formula & space group & system & functional & remark & volume [Å^3/atom] & measured \\
\hline
monoclinic Au2AsPO8 & C2 & +1.5% isotropic strain within the (001) plane & PBE & - & 16.2 & - \\
tetragonal K2CdH2Br2 & P4/mmm & - & MACE-MPA-0+D3(BJ) (machine-learned potential) & - & 24.9 & - \\
monoclinic Nb2TiWO8 & Cm & at p = 6 GPa & r2SCAN & doubtful: the cells may differ in a second way, such as a distortion that only some of them made, so their differences needn't come from the stated change & 12.2 & - \\
Nb4TiCN4 & R3m & at 7.5 GPa & r2SCAN & - & 10.4 & - \\
rock salt burnt lime & - & at p = 0.5 GPa & SevenNet-0 (machine-learned potential) & - & 14.1 & CaO (Fm-3m) at ambient pressure: volume 13.97 Å³/atom (293 K, diffraction) \\
tetragonal In5AlP6 & P-4m2 & at p = 1.5 GPa & SCAN & - & 24.1 & - \\
Fe2CoPd & P4/mmm & - & PBEsol & - & 12.2 & - \\
orthorhombic NbVTi2Si4 & Pmmm & - & r2SCAN & - & 14.4 & - \\